How well do first-principles methods describe C12H22CoO6 (P-1)?

### Volume
| source | value | notes |
|---|---|---|
| r2SCAN+rVV10 | 8.48 Å³/atom | calculated |
| experiment | 9.69 Å³/atom | 295 K, diffraction |